Task: estimate the r²SCAN+rVV10 result for Sr2CuAgSb2 (P-6m2).
Answer: Sb 5p orbital occupancy per atom 4.6 and Sb 5p-band center vs. VBM (occupied states) -2.89 eV

Q: What does DFT-r2SCAN give for Ac2Ni2In (Cmmm)?
A: The shortest Ni–Ni bond length is 2.44 Å, the minimum actinium–nickel bond distance d_min is 3.10 Å and the minimum nickel–indium bond distance d_min is 3.13 Å.

Task: estimate the r²SCAN+rVV10 result for Tl4PuSe4 (C2/m).
Answer: Pu-projected spin moment magnitude from a calculation with spin-orbit coupling 4.03 μB and net spin magnetisation including spin-orbit coupling 3.89 μB per formula unit

Task: estimate the r²SCAN+rVV10 shifted to the HSE06 gap result for C22H16N2O14 (P-1).
Answer: direct absorption edge (α = 1 μm⁻¹) 3.86 eV, theoretical E_onset − Eg 0.01 eV, direct absorption edge (α = 10 μm⁻¹) 3.86 eV, direct optical absorption coefficient α at λ = 589 nm 0.00 per μm and η_max of an ideal 0.5 μm thick solar cell (direct transitions only) 0.1 %

Task: estimate the r²SCAN+rVV10 result for C14H10CoN8O2 (C2/m).
Answer: V/N 11.1 Å^3/atom
In experiments on it, the volume is 11.43 Å³/atom (293 K, diffraction).

Q: What does DFT-r2SCAN give for pseudo-orthorhombic CAS2?
A: The mean atoms-in-molecules (AIM) charge on Ca is 1.67 e, the mean atoms-in-molecules (AIM) charge on Al is 2.58 e, the mean atoms-in-molecules (AIM) charge on Si is 3.33 e and the mean atoms-in-molecules (AIM) charge on O is -1.69 e.

Task: estimate the r²SCAN+rVV10 result for diindium pentatelluride(II) (C2/c).
Answer: V/N 34.9 Å^3/atom
Measurements on it find a volume of 35.19 Å³/atom (diffraction).

Q: What does r²SCAN+U give for Bi2NiSbO8 (Cmmm)?
A: The elastic constant C11 is 366 GPa, the elastic constant C12 is 12.1 GPa, the elastic constant C13 is 87.1 GPa, the elastic constant C22 is 302 GPa, the elastic constant C23 is 151 GPa and the elastic constant C33 is 316 GPa.

Task: estimate the DFT-r2SCAN result for TiWB (Fmmm).
Answer: lightness (L*) 78, a* value -2, CIE b* 2 and CIELAB chroma C* 3

Task: estimate the DFT-r2SCAN result for BaRhIn6 (P4/mmm).
Answer: Bader volume averaged over Ba sites 29.0 Å^3, Bader volume averaged over Rh sites 23.0 Å^3 and Bader volume averaged over In sites 26.2 Å^3

Task: estimate the DFT-r2SCAN result for V4W3Ru2 (P-3m1).
Answer: theoretical bandgap energy 0.00 eV

Q: What does DFT-r2SCAN give for Ca2Ge2Si (C2/m)?
A: The silicon electric field gradient (Vzz) is -3.03 ×10²¹ V/m² and the EFG asymmetry (Si) is 0.65.